Simulation summary

CGaHf2 (R-3m) | MS-B86bl (remark: doubtful: it includes the strain energy of another functional's geometry) | formation enthalpy -0.80 eV atom⁻¹
CuNbNi2 (P4/mmm) | hybrid DFT (HSE06) | average DOS within approximately ±0.2 eV of the Fermi level 0.629 states/eV per atom | ⟨v_F⟩ 4.119 10⁵ m/s | G_VRH 46.33 GPa | E_VRH 128.3 GPa | elastic constant C11 295.0 GPa | elastic constant C12 87.42 GPa
ordered Mg0.75Cd0.25S (P-43m), uniaxial strain ∥ [001]: -1.5% | PET-OMAD-S (machine-learned potential) | average κ_L at 300 K 8.421 W/m·K | lattice thermal conductivity perpendicular to the c axis at 300 K 8.409 W/m·K | c-axis lattice thermal conductivity at 300 K 8.447 W/m·K | average κ_L at 300 K (isotopically pure) 8.644 W/m·K
CdClIO2PbSr (Cm) | DFT (r2SCAN) | formation enthalpy -1.80 eV atom⁻¹
ordered Ga0.75Al0.25N (P-43m), (001) biaxial strain, ε = +0.8% | DFT (r2SCAN) | computed band-gap energy 2.69 eV [experiment: Ga0.75Al0.25N (alloy, amorphous): optical gap = 4.1 eV (film, from transmission cutoff near 300 nm, UV-visible transmission)]
MgCd2ZnS3O (Pm) | DFT (PBEsol) | longitudinal sound speed in the polycrystalline material 4.735 km s⁻¹ | isotropic aggregate V_S 2.175 km s⁻¹ | θ_D^el 268.3 K
AlCuMo (I4mm) | PET-OMAD-S (machine-learned potential) | lowest ω_opt(Γ) (< 0 if imaginary) 140.7 1/cm
CdO3Ti (R3c), lattice parameters set to MgTiO3 values | SCAN0 | computed band-gap energy 5.16 eV [experiment: unstrained CdO3Ti (Pnma): band gap = 2.8 eV (powder, diffuse reflectance)]
Al2B2GaN5 (R3m) | DFT (PBEsol) | formation enthalpy -0.90 eV atom⁻¹
rock-salt PbTe (Fm-3m), +1.5% uniaxial strain along [110] | hybrid DFT (HSE06) | computed E_g^dir 1.209 eV [experiment: unstrained PbTe (rocksalt, Fm-3m): smallest direct gap = 0.32 eV (300 K)]
Hg7Se6Te (R3m) | MACE-MPA-0 (machine-learned potential) | bulk elastic modulus 39 GPa
Na2ZnO2 (I4/mmm) | DFT-LDA | elastic constant C33 211.6 GPa | elastic constant C44 9.19 GPa | ν_H 0.327 | longitudinal sound speed in the polycrystalline material 5.179 km s⁻¹ | isotropic aggregate V_S 2.626 km s⁻¹ | θ_D^el 370.1 K